{"compound": "Fe2MgO4", "space_group": "Imma, orthorhombic", "method": "r²SCAN+D3", "remark": "D3 may have made this false; without LO-TO splitting", "maximum zone-center phonon frequency (no LO-TO splitting) [cm^-1]": 687}
{"compound": "AlB2-type MgB2", "space_group": "P6/mmm", "method": "BEEF-vdW", "remark": "without LO-TO splitting", "maximum zone-center phonon frequency (no LO-TO splitting) [cm^-1]": 681}
{"compound": "NaCl-type YbTe", "method": "LAK", "remark": "without LO-TO splitting", "maximum zone-center phonon frequency (no LO-TO splitting) [cm^-1]": 107, "lab value": "zone-centre TO phonon 98 cm⁻¹ (IR)"}
{"compound": "cubic ZrBaO3", "space_group": "Pm-3m, cubic", "method": "PET-MAD, harmonic, on a structure that the potential relaxed and DFT didn't", "remark": "without LO-TO splitting", "maximum zone-center phonon frequency (no LO-TO splitting) [cm^-1]": 485, "lab value": "highest zone-centre phonon 520 cm⁻¹ (cubic perovskite, ceramic, IR spectroscopy)"}
{"compound": "BiTeI", "space_group": "P3m1, trigonal", "method": "r²SCAN+D4", "remark": "without LO-TO splitting", "maximum zone-center phonon frequency (no LO-TO splitting) [cm^-1]": 152, "lab value": "highest zone-centre phonon 150 cm⁻¹ (trigonal layered ambient-pressure phase, single crystal, polarised Raman spectroscopy)"}
{"compound": "Ti3GeC2", "space_group": "P63/mmc, hexagonal", "method": "HSE06+D3", "remark": "without LO-TO splitting", "maximum zone-center phonon frequency (no LO-TO splitting) [cm^-1]": 731, "lab value": "highest zone-centre phonon 664 cm⁻¹ (highest Raman-active mode, A1g, Raman spectroscopy)"}
{"compound": "Nb2CAs MAX phase", "space_group": "P63/mmc, hexagonal", "method": "PBE0", "remark": "without LO-TO splitting", "maximum zone-center phonon frequency (no LO-TO splitting) [cm^-1]": 632}
{"compound": "tetragonal Na3PS4", "space_group": "P-421c, tetragonal", "method": "HSE06+D3", "remark": "without LO-TO splitting", "maximum zone-center phonon frequency (no LO-TO splitting) [cm^-1]": 587, "lab value": "highest zone-centre phonon 570 cm⁻¹ (powder, 100 K, Raman)"}
{"compound": "rock-salt RbF", "space_group": "Fm-3m, cubic", "method": "vdW-DF-cx", "remark": "without LO-TO splitting", "maximum zone-center phonon frequency (no LO-TO splitting) [cm^-1]": 150, "lab value": "highest zone-centre phonon 156 cm⁻¹ (far-infrared reflection)"}
{"compound": "beta-K2SO4", "method": "PBEsol, harmonic, on the crystal relaxed again in that", "remark": "without LO-TO splitting", "maximum zone-center phonon frequency (no LO-TO splitting) [cm^-1]": 1141, "lab value": "highest zone-centre phonon 1146 cm⁻¹ (powder, Raman)"}
{"compound": "TmPO4", "space_group": "I41/amd", "method": "rVV10", "remark": "without LO-TO splitting", "maximum zone-center phonon frequency (no LO-TO splitting) [cm^-1]": 1001, "lab value": "highest zone-centre phonon 1061 cm⁻¹ (295 K, micro-Raman)"}
{"compound": "tetragonal BiOI", "space_group": "P4/nmm, tetragonal", "method": "LDA", "remark": "without LO-TO splitting", "maximum zone-center phonon frequency (no LO-TO splitting) [cm^-1]": 440}
{"compound": "hexagonal close-packed Zn", "method": "PET-OMAD, harmonic, on a structure that the potential relaxed and DFT didn't", "remark": "without LO-TO splitting", "maximum zone-center phonon frequency (no LO-TO splitting) [cm^-1]": 159, "lab value": "highest zone-centre phonon 4.57 THz (hcp, 80 K, Γ3+ mode)"}
{"compound": "rock-salt NaBr", "space_group": "Fm-3m, cubic", "method": "rVV10", "remark": "without LO-TO splitting", "maximum zone-center phonon frequency (no LO-TO splitting) [cm^-1]": 141, "lab value": "NaBr (Fm-3m): highest zone-centre phonon 135 cm⁻¹ (film, far-infrared transmission)"}
{"compound": "RbClO3", "space_group": "R3m", "method": "PET-OMAD, harmonic, on a structure that the potential relaxed and DFT didn't", "remark": "without LO-TO splitting", "maximum zone-center phonon frequency (no LO-TO splitting) [cm^-1]": 922}
{"compound": "Al2MgO4 spinel", "space_group": "Fd-3m, cubic", "method": "PBE+D3", "remark": "without LO-TO splitting", "maximum zone-center phonon frequency (no LO-TO splitting) [cm^-1]": 750, "lab value": "highest zone-centre phonon 768 cm⁻¹ (cubic spinel, single crystal, confocal Raman)"}